Calculated properties

| Formula | Symmetry | Case | lab value | Method | Remark | Result |
|---|---|---|---|---|---|---|
| Mn₂FeNi | Cmmm | - | - | r2SCAN | doubtful: it includes the strain energy of another functional's geometry | E_form 0.4 eV atom⁻¹ |
| Heusler Co₂MnSi | Fm3̄m | - | formation enthalpy -169.6 kJ/mol (powder, 298 K, high-temperature direct synthesis calorimetry) | PBEsol | - | E_form -0.5 eV atom⁻¹ |
| PbZnSeTe | - | two-dimensional crystal | - | rVV10 | doubtful | ionization potential (IP) 5.7 eV |
| Ni3HgAlGa | Pmmm | 1 + 1 superlattice | - | r2SCAN | - | mean atomic volume 13 A^3/atom |
| CaMgNbN₃ | C2 | - | - | HSE06 | - | mean atomic volume 14 A^3/atom |
| BaMgSbH | P4/nmm | - | - | PBEsol | - | E_form -0.7 eV atom⁻¹ |
| U₂AsPS₂ | P4/nmm | (1+1) SL | - | HSE06 | - | magnetic moment 0.8 μ_B/atom |
| Hg₅ZnSeSTe₄ | P3m1 | (1+1) SL | - | r2SCAN | - | mean atomic volume 32 A^3/atom |
| Mg₂HgAs₂ | P3m1 | - | - | HSE06 | - | calculated band gap E_g 0.4 eV |
| Cu3Ni3Sn2 | P-3m1 | 2 + 2 superlattice | - | PBEsol | - | E_form -0.1 eV atom⁻¹ |
| SrNiCuSi | P6₃mc | - | - | AM05 | doubtful: it includes the strain energy of another functional's geometry | E_form -0.4 eV atom⁻¹ |
| Hf3Au | P4/mmm | - | - | PBEsol | - | mean atomic volume 20 A^3/atom |
| MoAs2 | Cmc21 | - | MoAs2 (C2): volume 16.77 Å³/atom (diffraction) | PBEsol | - | mean atomic volume 17 A^3/atom |
| Fe2Co2Al3Si | P4mm | 2 + 2 superlattice | - | MACE-MPA-0 (machine-learned potential) | - | G_H 116.2 GPa; polycrystalline Young's modulus (Hill) 291.4 GPa; highest zone-center phonon frequency of the computed cell 370.2 1/cm; Poisson's ratio ν_H in the Hill approximation 0.254; longitudinal acoustic velocity (polycrystalline average) 7.495 km s⁻¹; aggregate shear-wave velocity V_S 4.302 km s⁻¹ |
| Ti₂PSe₂ | - | two-dimensional crystal | - | LDA | - | electronic density of states near the Fermi level (within about 0.2 eV) 0.413 states/eV per atom |
| VMoB₃ | Amm2 | (1+1) SL | - | r2SCAN | - | volumetric mass density 6.768 g cm⁻³; mean distance to the closest neighbouring atom 1.970 Å; cell parameter a 3.029 Å; length of lattice vector b 3.099 Å; c-axis length 18.75 Å; average distance d_avg from V to the 7 nearest atoms 2.295 Å |